| Crystal | Space group | Case | Method | Remark | Result | experiment |
|---|---|---|---|---|---|---|
| AlBNAs | P3m1 | - | GGA-PBE | - | ρ 4.177 g/cc; ⟨dNN⟩ 1.803 Å; length of lattice vector a 3.266 Å; lattice parameter c 5.454 Å; average distance between As and its 3 nearest neighbours 2.065 Å | - |
| cubic antiperovskite Sr₃GeO | - | - | MACE-MPA-0+D3(BJ) (machine-learned potential) | - | formation energy from the elements -1.56 eV atom⁻¹ | - |
| InGaPSb | P3m1, no. 156 | - | HSE | - | calculated band gap 0.00 eV | - |
| Sb₂SeTe₂ | - | 2D sheet, two monolayers in the same orientation, tellurium above tellurium | HSE06@PBE | - | calculated Eg (direct) 0.639 eV | - |
| Zn₄TeSSe₂ | P3m1, no. 156 | 1/1 SL | PBE+D3 | - | cell volume per atom 23.5 Å³ per atom | - |
| ordered Cd₀.₅Hg₀.₅O | P4/nmm, no. 129 | 4/4 SL | PET-OMat-S (machine-learned potential) | - | cell volume per atom 14.4 Å³ per atom | Cd0.5Hg0.5O (C2/m): volume = 15.04 Å³/atom (diffraction) |
| Na2BiSbS3Te | Cm | 3 + 3 superlattice | DFT-LDA | - | hole eff. mass (directional harmonic avg.) 0.833 m_e | - |
| AlBN₂ | P3m1, no. 156 | - | GGA-PBEsol | - | hole eff. mass (directional harmonic avg.) 0.833 m_e | - |
| Al3Au | I4/mmm | - | r²SCAN | - | calculated band gap 0.00 eV | - |
| Lu2PBi | R-3m | - | GGA-PBEsol | - | DOS near EF (about ±0.4 eV) 0.336 states/eV per atom | - |
| CsNaS | P4/nmm, no. 129 | - | GGA-PBE | - | ρ 3.345 g/cc; ⟨dNN⟩ 3.125 Å; length of lattice vector a 4.838 Å; lattice parameter c 7.975 Å; average distance between S and its 4 nearest neighbours 2.869 Å | a = 4.821, c = 7.856 Å (diffraction) |
| Mo₄NiPtAg₂ | Pmm2, no. 25 | 2/2 SL | GGA-PBE | - | DOS near EF (about ±0.4 eV) 0.737 states/eV per atom | - |
| TaNbCN | Pmm2, no. 25 | 1/1 SL | LAK | doubtful: it includes the strain energy of another functional's geometry | formation energy from the elements -0.76 eV atom⁻¹ | - |
| Janus SnSSe | - | - | PBE+D3(BJ) | - | cell volume per atom 24.0 Å³ per atom | - |
| LiLaCdSb₂ | Pmmm, no. 47 | - | GGA-PBEsol | - | DOS near EF (about ±0.4 eV) 0.393 states/eV per atom | - |
| PtCoSi₂ | Pmc2₁, no. 26 | - | MACE-MPA-0 (machine-learned potential) | - | cell volume per atom 13.4 Å³ per atom | - |
| Pb₂SiGeC₄ | P3m1, no. 156 | 1/1 SL | r²SCAN | - | calculated band gap 0.48 eV | - |
| WSSe | - | 2D sheet, bilayer, parallel stacking, S above a hollow site | HSE | doubtful | ionization potential (IP) 4.68 eV | - |
| SrBaZr₂O₆ | P4/mmm, no. 123 | - | GGA-PBEsol | - | cell volume per atom 14.4 Å³ per atom | - |
| Th2P2SeS | P4mm | 1 + 1 superlattice | r²SCAN | - | cell volume per atom 22.6 Å³ per atom | - |
| cubic perovskite potassium tantalum oxide | - | - | HSE06@PBE | - | calculated band gap 3.85 eV | band gap = 3.42 eV |
| In₂GaP₂Sb | P3m1, no. 156 | - | r²SCAN | - | calculated band gap 0.00 eV | - |
| Co₂Cu₂AlGaAs₂ | P2₁, no. 4 | 2/2 SL | r²SCAN | - | DOS near EF (about ±0.4 eV) 0.408 states/eV per atom | - |
| Sc₂PBi | R3̄m, no. 166 | - | GGA-PBEsol | - | cell volume per atom 21.7 Å³ per atom | - |